Simulation summary

cubic CaTiO₃ / PBE / volume: 11.8 Å³/atom; vs experiment: CaTiO3 (Pnma): volume 11.17 Å³/atom (diffraction)
Pb₃SnS₄ (P4/mmm) / PBEsol0 / theoretical band gap: 0.98 eV
ZnSiN₂ (P3m1), In at the Zn position, on 1 of 9 sublattice sites / HSE06 / theoretical widest gap near the Fermi level: 1.608 eV / theoretical gap between filled and empty levels: 0.000 eV
Bi2Sb2SeTe5 (Pm), sheet, 1 layer / HSE06@PBE (remark: doubtful) / electron affinity: 4.03 eV
InGaN₂ (P3m1) / PBE+D4 (remark: doubtful: it includes the strain energy of another functional's geometry) / energy of formation: -0.22 eV/atom
NbMo (Cmmm) / WC / density of states within about 0.2 eV of the Fermi level: 0.628 states/eV per atom / mean Fermi velocity: 7.497 10⁵ m/s
CaGe₂ (P6₃mc), In at the Ge position (site 2 of 2), on 1 of 16 sublattice sites / PBE (remark: doubtful: it includes the strain energy of another functional's geometry) / substitution energy: 0.32 eV
L12 ScPd3 (Pm-3m), (111) surface, 4.6 Å film / WC / density of states within about 0.2 eV of the Fermi level: 0.606 states/eV per atom
B1 ZnO (001), film 10.8 angstroms in thickness / PBEsol+D3 / electron affinity: 3.76 eV; vs experiment: ZnO (P63mc): electron affinity 4.3 eV
Zr₂MoWTe₁₆ (I422) / PBEsol / volume: 28.9 Å³/atom
Al (111) (Fm-3m), film 16.3 angstroms in thickness / PBE / surface energy: 0.87 J/m2; vs experiment: Al (Fm-3m): mean surface energy 1.08 J/m² (polycrystal)
CaCu5-type SrPt₅ / r²SCAN+rVV10 / theoretical band gap: 0.00 eV